| formula | symmetry | case | method | volume [Å³ per atom] | lab value |
|---|---|---|---|---|---|
| Sn3GeO4 | Cm | +1% uniaxial strain along [001] | rev-vdW-DF2 | 17 | - |
| MgTa2O6 | P4_2/mnm | - | SevenNet-0 (machine-learned potential) | 12 | volume 11.38 Å³/atom (diffraction) |
| NaNbN2 | R-3m | - | PBE | 12 | - |
| ordered Zr0.2Ti0.8N | I4/m | - | PBEsol | 10 | - |
| CsCl-type CoFe | - | - | WC | 11 | volume 11.66 Å³/atom (diffraction) |
| Ge5Si | P-3m1 | - | Tersoff (force field) | 22 | - |
| GeTe | F-43m | - | PBEsol | 36 | GeTe (Fm-3m): volume 26.81 Å³/atom (diffraction) |
| Bi2RuFeO6 | R3 | -1.5% biaxial strain in the (0001) plane | PBEsol | 12 | - |
| Li2BiSbS4 | Pmma | at 1.5 GPa | r2SCAN | 20 | - |
| ScYGa2N4 | Pm | - | PET-OMat-S (machine-learned potential) | 14 | - |
| Li3GdCl6 | C2/c | - | PBE+U | 23 | - |
| nitratine (NaNO3) | R-3c | - | LDA | 11 | volume 12.50 Å³/atom (diffraction) |